First-principles data

Formula, Space group, Case, Theory, Remark, Result, experiment
BaZnGaF7, P21/c, -, r²SCAN, -, density ρ 5.14 g/cm³; energy above the lowest-energy combination of other phases -4 meV/atom; cohesive energy per atom 4.50 eV atom⁻¹, -
orthorhombic CdSiN₂, Pna2₁, -, HSE06, -, calculated lowest direct bandgap 3.34 eV, -
EuTl3, P63/mmc, -, r2SCAN+rVV10, -, heat of formation -0.36 eV atom⁻¹, -
monoclinic SnCdCu₂TeSe₃, Cm, (001) face, r²SCAN, -, surface energy per unit area 0.26 J/m^2, -
orthorhombic WZn₃N₄, Pmn2₁, -, HSE06, -, calculated lowest direct bandgap 4.08 eV; calculated band gap in the presence of spin-orbit coupling 3.88 eV, "band gap 4.0 eV (powder, diffuse reflectance)"
monoclinic CrMnF₅, C2/c, -, r2SCAN+U, -, elongation of the Wulff shape 1.27; flatness of the minimum-surface-energy crystal shape 1.05; proportion of the equilibrium particle surface occupied by the dominant facet type 48 %; ⟨γ⟩_Wulff 0.63 J/m^2; nanoparticle formation energy (size 5 nm) -2.922 eV atom⁻¹; sphericity (Wulff construction) 0.88, -
hexagonal Al₃PdGd₂, P6₃/mmc, (11-22) face, r²SCAN, -, surface energy per unit area 1.31 J/m^2, -
monoclinic Hg₂O₄N, P2₁/c, -, DD-r2SCANH with spin-orbit coupling, -, DD-r²SCANH E_g(min. direct) − E_g(fundamental) 0.00 eV, -
triclinic Na₂Se₂O₇, P-1, -, DD-r2SCANH with spin-orbit coupling, -, DD-r²SCANH E_g(min. direct) − E_g(fundamental) 0.13 eV, -
Mg3ZnTe4, P-43m, -, G0W0 from r2SCAN, -, calculated difference between the direct and fundamental G0W0 band gaps without excitonic effects 0.00 eV, -
orthorhombic Cs₂Te₃, Cmc2₁, -, r2SCAN+rVV10, -, cell volume per atom 44.6 Å^3/atom, -
2H-silver, -, (0001) face, RPBE, -, adsorption energy of atomic sulfur at the GGA-RPBE level -0.161 eV, -
orthorhombic Ag₂CuCa₃, Pnma, (001) face, r2SCAN+rVV10, -, E_vac − E_F 3.06 eV, -
tetragonal InHg₂AgTe₄, I-42m, -, HSE06+D3, -, calculated electronic band gap 0.58 eV, -
fergusonite samarium niobate, -, -, r²SCAN, -, heat of formation -3.44 eV atom⁻¹, -
monoclinic V₈AuCa₇O₁₆, C2/m, -, HSE06, -, density ρ 5.03 g/cm³; energy above the lowest-energy combination of other phases 143 meV/atom, -
CdZnO2, R-3m, -, r²SCAN, -, net magnetization 0.00 μB per atom, -
cubic BiPtMg, F-43m, (100) face, r²SCAN, -, E_vac − E_F 4.38 eV, -
ZnV2O6, C2/m, -, a search for surface states (r2SCAN), may differ on a face or cut of like energy, calculated extent of unoccupied surface states into the band gap 0.08 eV; calculated energy by which filled surface states extend into the bandgap 0.00 eV; calculated total extent of surface states into the band gap 0.08 eV, -
Ba2CuO2Br, R-3m, -, r²SCAN, -, heat of formation -2.27 eV atom⁻¹, -
V3Ga2N, P4132, (211) surface, r2SCAN+rVV10, -, E_vac − E_F 4.01 eV, -
B2C18O4F12, C2/c, -, r²SCAN, -, net magnetization 0.00 μB per atom, -
Mg2FeIr5B2, P4/mbm, -, r2SCAN+rVV10, -, surface energy of the most stable facet and termination 2.37 J/m^2, -
orthorhombic Al₄Np, Imma, -, r²SCAN, -, incompressibility 82 GPa, -
monoclinic VSn₁₁Pb₄Te₁₆, Cm, -, r2SCAN+rVV10, -, shear modulus 24 GPa; E-modulus 59 GPa, -
tetragonal Cu₄ZrSc₅, P4mm, -, r²SCAN, the magnetic order is undecided, highest magnetic moment on any atom 0.25 Bohr magnetons; μ_0M_s 0.05 T; unsigned degree of spin polarisation at E_F 5 %; FM stabilisation energy against the most favourable competing order 0.0 meV per magnetic atom, -
In2AsSe, P4/mmm, (101) surface, r²SCAN, -, surface energy per unit area 0.39 J/m^2, -
orthorhombic Zn₄Pt₄Nd₃, Immm, -, r²SCAN, 4f moments left out, net magnetization 0.00 μB per atom, -
trigonal CrYTeO₆, P-31c, -, HSE06, -, heat of formation -2.23 eV atom⁻¹, -
Ca2AgGaTe4, I-42m, -, r2SCAN+rVV10, -, net magnetization 0.00 μB per atom, -
cubic ordered Mg₀.₇₅Zn₀.₂₅Se, P-43m, (211) face, r²SCAN, -, surface energy per unit area 0.70 J/m^2, -
BaBi2Ta2O9, Fmm2, -, HSE06, -, calculated electronic band gap 3.77 eV, -